Computed values

orthorhombic hafnium platinum germanide HfPtGe2 [Pmn2_1] by PET-OMAD-S (machine-learned potential) => volume per atom 17.5 Å³ per atom
Cs3KPd2Cl8 [Fmmm] by DFT-PBEsol => volume per atom 34.2 Å³ per atom
D019 Ti3In [P63/mmc] by PET-OMAD-S (machine-learned potential) => volume per atom 17.5 Å³ per atom
zinc-blende SnGe by DFT-PBEsol => volume per atom 28.6 Å³ per atom
wurtzite cadmium sulfide by DFT-PBEsol => volume per atom 24.6 Å³ per atom [expt.: volume 25.12 Å³/atom (diffraction)]
cubic indium gallium phosphide In3GaP4 [P-43m] by DFT-PBEsol => volume per atom 23.9 Å³ per atom
orthorhombic Pb3SSeTe [Imm2] by PET-OMat-S (machine-learned potential) => volume per atom 30.9 Å³ per atom
FeB-type lanthanum monosilicide by DFT-PBE => volume per atom 25.6 Å³ per atom [expt.: volume 25.16 Å³/atom (diffraction)]
triclinic Hf2Sn2TeS3Se4 [P1] by DFT-PBE => volume per atom 34.5 Å³ per atom
massicot (lead(II) oxide) by PBE+D3(BJ) => volume per atom 19.4 Å³ per atom [expt.: volume 19.30 Å³/atom (diffraction)]
ZrN [P63/mmc] by DFT-PBEsol => volume per atom 12.3 Å³ per atom [expt.: ZrN (Fm-3m): volume 11.99 Å³/atom (diffraction)]
rhombohedral intermetallic Li3InGa [R3m] by RPBE => volume per atom 18.1 Å³ per atom
monoclinic ScNi6C2Te2 [Pm] by PET-OMat-S (machine-learned potential) => volume per atom 15.0 Å³ per atom
RuPd [P4/mmm] by PET-OMAD-S (machine-learned potential) => volume per atom 13.9 Å³ per atom
monoclinic In2Al3As2P3 [Cm] by DFT-PBEsol => volume per atom 23.2 Å³ per atom
orthorhombic NbSi2C3 [Cmc2_1] by DFT-PBE => volume per atom 11.5 Å³ per atom
orthorhombic SnGeSi2O8 [Imm2] by rigid-ion Morse (force field) => volume per atom 9.5 Å³ per atom
monoclinic SnGeBi2Sb2Te8 [C2/m] by DFT-r2SCAN => volume per atom 31.7 Å³ per atom
triclinic Mg3ZnGe2Si2N8 [P1] by DFT (LDA) => volume per atom 10.8 Å³ per atom
monoclinic intermetallic Fe3PtPdNi [Pm] by EAM (force field) => volume per atom 12.4 Å³ per atom
monoclinic palladium nickel silicide PdNiSi2 [P2_1/m] by SevenNet-l3i5 (machine-learned potential) => volume per atom 13.7 Å³ per atom
IrSnO4 [Cmmm] by DFT-PBE => volume per atom 11.9 Å³ per atom
orthorhombic tungsten molybdenum silicide WMoSi4 [Pmmn] by DFT-PBE => volume per atom 13.6 Å³ per atom
trigonal silver copper chloride AgCuCl2 [P3m1] by DFT-PBEsol => volume per atom 21.2 Å³ per atom